Formula	Symmetry	System	Functional	Remark	Result	observed
NbN	I4$_1$md	-	GGA-PBEsol	-	C33 641.8 GPa; C44 222.0 GPa; Hill-averaged Poisson ratio 0.210; polycrystalline longitudinal elastic wave velocity v$_l$ 9.005 km s⁻¹; transverse wave speed c$_T$ in a polycrystalline solid 5.457 km s⁻¹; Debye temperature derived from elastic moduli 811.2 K	NbN (hexagonal epsilon-NbN, P63/mmc): Poisson's ratio = 0.272 (ceramic, 300 K, ultrasonic interferometry), longitudinal speed of sound = 8.77 km/s (ceramic, 300 K, ultrasonic interferometry), transverse speed of sound = 4.91 km/s (ceramic, 300 K, ultrasonic interferometry); NbN (phase not stated): Debye temperature = 309 K
Ge3Si	P-4m2	-	DFT-LDA	-	C33 137.4 GPa; C44 71.08 GPa; Hill-averaged Poisson ratio 0.203; empirical Vickers hardness estimate 8.870 GPa; polycrystalline longitudinal elastic wave velocity v$_l$ 5.721 km s⁻¹; transverse wave speed c$_T$ in a polycrystalline solid 3.491 km s⁻¹	-
Pb$_3$SnTe$_4$	P4/mmm	-	GGA-PBE	-	C33 103.8 GPa; C44 14.60 GPa; Hill-averaged Poisson ratio 0.238; polycrystalline longitudinal elastic wave velocity v$_l$ 3.107 km s⁻¹; transverse wave speed c$_T$ in a polycrystalline solid 1.821 km s⁻¹; Debye temperature derived from elastic moduli 184.1 K	-
trigonal Se	P3$_2$21	-	PBE+D3(BJ)	doubtful: it relaxed to a cell whose proportions differ from the given one's by over 8%	C33 99.06 GPa; C44 37.47 GPa; Hill-averaged Poisson ratio 0.221	C33 = 74.1 GPa (hexagonal, single crystal, 300 K), C44 = 18.3 GPa (at room temperature, on a single crystal), Poisson's ratio = 0.27 (trigonal, isotropic value calculated from elastic data)
ZrSnTe	P4/nmm	on the lattice of ZrGeTe	DFT-LDA	-	C33 253.6 GPa; C44 91.40 GPa; Hill-averaged Poisson ratio 0.261; polycrystalline longitudinal elastic wave velocity v$_l$ 5.503 km s⁻¹; transverse wave speed c$_T$ in a polycrystalline solid 3.131 km s⁻¹; Debye temperature derived from elastic moduli 376.9 K	-
Al$_2$SeS	P-3m1	on the lattice of Ga2SeS	PBE+D3(BJ)	-	C33 46.33 GPa; C44 12.03 GPa; Hill-averaged Poisson ratio 0.246	-
Cd$_3$ZnS$_3$Se	R3m	-	GGA-PBE	-	C33 92.91 GPa; C44 17.54 GPa	-
InGaAlP$_3$	P3m1	-	DFT-LDA	-	C33 165.5 GPa; C44 39.27 GPa; Hill-averaged Poisson ratio 0.269; empirical Vickers hardness estimate 6.753 GPa; polycrystalline longitudinal elastic wave velocity v$_l$ 6.006 km s⁻¹; transverse wave speed c$_T$ in a polycrystalline solid 3.377 km s⁻¹	-